Calculated properties

Ca₂LaSn (P4/mmm) by r2SCAN → electric field gradient Vzz at Ca 0.68 ×10²¹ V/m², η of the EFG at Ca 0.36, magnitude of CQ(Ca) 0.674 MHz, highest zero-field quadrupole resonance frequency of the Ca nuclei 0.143 MHz, electric field gradient Vzz at La 8.17 ×10²¹ V/m², η of the EFG at La 0.00
RbCuZrS₃ (Cmcm), geometry: r2SCAN by G₀W₀@PBE → calculated direct band gap 1.76 eV; vs lab value: band gap 1.44 eV (diffuse reflectance)